Formula & Symmetry & Case & expt. & Functional & Remark & Result \\
\hline
cubic zinc sulfide & - & under biaxial strain of +1.6% in the (001) plane & unstrained ZnS (zincblende, F-43m): band gap 3.54 eV (300 K, direct) & PBEsol0 & - & calculated band gap 3.62 eV \\
Ga5AlN6 & P3m1 & - & - & r2SCAN & without LO-TO splitting & top optical phonon 796 cm⁻¹ \\
tetragonal Co$_{2}$NiSi$_{6}$ & I4/mmm & - & - & SevenNet-0 (machine-learned potential) & - & volume 13.0 Å³ per atom \\
orthorhombic AsB$_{2}$In$_{2}$Sb$_{3}$ & Imm2 & under an applied pressure of 0.5 GPa & - & r2SCAN & - & calculated band gap 0.00 eV \\
CoPd2Ni & P4/mmm & - & - & MACE-MPA-0 (machine-learned potential) & - & volume 13.4 Å³ per atom \\
orthorhombic In$_{4}$O$_{4}$SSe & Pmmm & under biaxial strain of +1% in the (001) plane & - & PBEsol & - & longest distance from In to its first shell of neighbours 2.233 Å; strain normal to the (001) plane -0.745 % \\
tetragonal NbO$_{6}$Sr$_{2}$Zr & P4/mmm & - & - & PBE & - & density of states within about 0.2 eV of the Fermi level 0.245 states/eV per atom \\
NaLiTaVO6 & R3 & -1.2% biaxial strain in the (11-20) plane & - & PBE & - & hole mass (harmonic mean over directions) 3.228 m_e \\
orthorhombic MoSi$_{4}$TaZr$_{2}$ & Pmm2 & - & - & PBEsol & - & volume 16.4 Å³ per atom \\
tetragonal Al$_{3}$CNi$_{9}$ & P4/mmm & under biaxial strain of -2.4% in the (001) plane & - & PET-OMat-S (machine-learned potential) & - & energy relative to the unstrained cell 10.43 meV/atom; mean in-plane stress, positive in tension -6.471 GPa \\
cubic GaO$_{2}$Tl & Fd$\bar{3}$m & under an applied pressure of 5 GPa & - & LDA & - & volume 16.8 Å³ per atom \\
10H-silicon carbide & P3m1 & under biaxial strain of +3.6% in the (0001) plane & - & GFN1-xTB (tight binding) & - & energy relative to the unstrained cell 41.89 meV/atom; mean in-plane stress, positive in tension 15.52 GPa \\
GeSi2N4 & Pm & -2.4% biaxial strain in the (100) plane & - & GFN1-xTB (tight binding) & - & mean electron mass 1.15 electron masses \\
Sn3SiC4 & Amm2 & Ima2 order & - & HSE06 & doubtful: it includes the strain energy of another functional's geometry & energy relative to the P-43m order 34.19 meV/atom \\
hexagonal LaScO$_{3}$ (lanthanum scandate) & P6$_{3}$/mmc & - & LaScO3 (Pnma): band gap 6.0 eV (onset of optical conductivity) & HSE06 & - & calculated smallest direct gap 5.045 eV \\
orthorhombic AuGa$_{2}$Zn$_{2}$ & Ccc2 & constrained to the AuZn$_{2}$Sn$_{2}$ lattice & - & PBEsol+D3(BJ) & doubtful: a control may not isolate what it is meant to, or may not be quite as described & density of states within about 0.2 eV of the Fermi level 0.463 states/eV per atom \\
rhombohedral Cd$_{4}$NaP$_{3}$ & R$\bar{3}$m & - & - & LDA & - & energy of formation -0.14 eV per atom \\
hexagonal As$_{3}$CuMg$_{4}$ & P$\bar{6}$m2 & under an applied pressure of 2 GPa & - & PBEsol & - & density of states within about 0.2 eV of the Fermi level 0.185 states/eV per atom \\
Ta4GaTe4Se4 & F-43m & - & - & r2SCAN & - & energy of formation -0.69 eV per atom \\
willemite-II silicon nitride & I$\bar{4}$3d & under biaxial strain of -0.5% in the (111) plane & Si3N4 (amorphous): electron mass 0.5 m_e (film, approximate value) & GFN1-xTB (tight binding) & - & mean electron mass 0.67 electron masses \\
Ta2Nb2CN3 & Cm & - & - & PET-MAD-S 1.6 (machine-learned potential) & - & energy of formation -1.08 eV per atom \\
tetragonal Co$_{6}$TaW & P4/mmm & - & - & PBEsol & - & lattice constant a 3.568 Å; lattice constant c 7.134 Å; density 13.13 g/cm³; mean distance to the nearest neighbour 2.501 Å; shortest distance from Ta to its first shell of neighbours 2.523 Å; longest distance from Ta to its first shell of neighbours 2.552 Å \\
MgZn2Se3 & Imm2 & +4.5% uniaxial strain along [001] & - & PBEsol & - & calculated band gap 1.49 eV \\
orthorhombic Pb$_{2}$S$_{2}$SeSn & Imm2 & under biaxial strain of +1.5% in the (001) plane & - & MACE-MPA-0 (machine-learned potential) & - & energy relative to the unstrained cell 3.017 meV/atom; mean in-plane stress, positive in tension 1.151 GPa \\